DFT results

When Ca2Zr3O8 (#12) is calculated with mBEEF, the enthalpy of formation is -3.6 eV per atom.

We ran DFT-r2SCAN on Mg3Sn2Se5 (#166) (fixed Mg3Zn2Se5 cell) and found that its average nearest-neighbour interatomic distance is 2.663 Å and its average nearest-neighbor distance at the 6-coordinate Sn site is 2.841 Å.

When ThNBr (thorium nitride bromide) (#129) (under biaxial strain of -0.5% in the (001) plane) is calculated with DFT (LDA) (remark: doubtful: it relaxed to a cell whose proportions differ from the given one's by over 8%), the minimum optical phonon frequency ω_min at the Γ point (imaginary modes negative) is 85.96 1/cm.

When ZrTiN2 (Pmmn) is calculated with HISS+SOC, the electronic density of states near the Fermi level (within about 0.2 eV) is 0.297 states/eV per atom.

We ran MS2 on TaSiCSn (#160) (remark: doubtful: it includes the strain energy of another functional's geometry) and found that its enthalpy of formation is 0.8 eV per atom.

We ran DFT-HSE06 on LiF (Fm-3m) (+1.6% biaxial strain in the (110) plane) and found that its calculated energy gap is 11.2 eV. When unstrained LiF (NaCl structure, Fm-3m) is measured, the band gap is 13.6 eV.

When ordered BaTe0.5S0.5 (#123) is calculated with DFT-HSE06, the calculated energy gap is 2.5 eV.

We ran r²SCAN+rVV10 on TaVGe (#189) and found that its net magnetization is 0.4 μ_B/atom.

When YZnP (P-6m2) is calculated with DFT-PBEsol, the minimum optical phonon frequency ω_min at the Γ point (imaginary modes negative) is 68.57 1/cm.

When ZnSe (zinc selenide) (#156) is calculated with DFT-PBEsol (remark: without LO-TO splitting), the top zone-centre optical mode is 244 1/cm. In experiments on ZnSe (zinc blende, F-43m), the highest zone-centre phonon is 205 cm⁻¹ (powder, 300 K, Raman scattering).

We ran MS2 on BaSrCa2Bi2O (I4mm) and found that its enthalpy of formation is -1.6 eV per atom.

We ran PET-OMAD-S (machine-learned potential) on CdAlAsSe (#160) and found that its bulk modulus B0 is 59 GPa.

When tetragonal zircon BVO (under biaxial strain of +1.6% in the (001) plane) is calculated with revTPSS, the cell volume per atom is 15 Å³/atom. In the lab, unstrained BiVO4 (I41/amd) shows a volume of 14.63 Å³/atom (diffraction).

We ran DFT-PBEsol on KAgC2 (#123) (under biaxial strain of -2.25% in the (110) plane) (remark: without LO-TO splitting) and found that its top zone-centre optical mode is 2051 1/cm. In the lab, unstrained KAgC2 (P4/mmm) shows a highest zone-centre phonon of 1963 cm⁻¹ (Raman).

When Ba2ZrPtO6 (#225) is calculated with TASK (remark: doubtful), the harmonic mean of the directional hole effective masses is 1.966 m0.

When Mo2CrMn3 (R-3m) (+1% biaxial strain in the (0001) plane) is calculated with DFT-r2SCAN, the cell volume per atom is 12 Å³/atom.

When TiNbAlC (P63mc) is calculated with rev-vdW-DF2 (remark: doubtful: it includes the strain energy of another functional's geometry), the enthalpy of formation is -0.7 eV per atom.

When Ga4Al2PSb5 (P3m1) is calculated with r²SCAN0, the cell volume per atom is 27 Å³/atom.

We ran DFT-r2SCAN on Ba2PdPtH8 (#12) and found that its cell volume per atom is 14 Å³/atom.

When BaO3 (#41) is calculated with DFT-r2SCAN (remark: without LO-TO splitting), the top zone-centre optical mode is 916 1/cm.

When In2BiSb (#99) is calculated with HSEsol, the electronic density of states near the Fermi level (within about 0.4 eV) is 0.258 states/eV per atom and the maximum phonon frequency at Γ (simulation cell) is 146.6 1/cm.

When CoPS (cobalt phosphosulfide) (#31) (-1% axial strain in the [100] direction) is calculated with DFT-r2SCAN, the cell volume per atom is 13 Å³/atom.

We ran PBEsol+SOC on ReInAl2 (#139) and found that its electronic density of states near the Fermi level (within about 0.2 eV) is 0.452 states/eV per atom.

We ran DFT-PBEsol on LiC (#71) and found that its enthalpy of formation is 0.1 eV per atom. In experiments on LiC (Immm), the formation enthalpy is -59.4 kJ/mol for Li2C2 (298 K).

When SrCd2PbTeSe3 (Pm) is calculated with DFT-PBEsol, the cell volume per atom is 31 Å³/atom.

When Hf3S5Se (#146) is calculated with r²SCAN+D3(BJ), the a-axis length is 6.320 Å, the lattice constant c is 17.87 Å, the theoretical density is 6.244 g/cc and the average nearest-neighbour interatomic distance is 2.552 Å.

When MgCd2Zn3S6 (#156) is calculated with DFT-r2SCAN, the εs is 9.

When ordered Sc0.5Al0.5N (#160) (under an applied pressure of 16 GPa) is calculated with DFT-PBEsol, the calculated energy gap is 3.0 eV.

We ran DFT-HSE06 on Mg3Y2O6 (#160) and found that its calculated minimum direct energy gap is 3.697 eV.

When CuCd2AlSe4 (I-42m) is calculated with PET-OMat-S (machine-learned potential), the isotropic shear modulus μ (Hill approximation) is 20.06 GPa, the VRH Young's modulus is 53.32 GPa, the elastic stiffness c11 is 68.16 GPa, the elastic stiffness c12 is 42.01 GPa, the elastic stiffness c13 is 44.33 GPa and the elastic stiffness c33 is 70.20 GPa.

When ScInAl2O6 (P-3m1) is calculated with DFT-PBEsol, the Debye temperature from elastic constants is 676.1 K.

We ran DFT-r2SCAN on CuAl4 (#166) and found that its ρλ along the c-axis is 8.027 10⁻¹⁶ Ω m².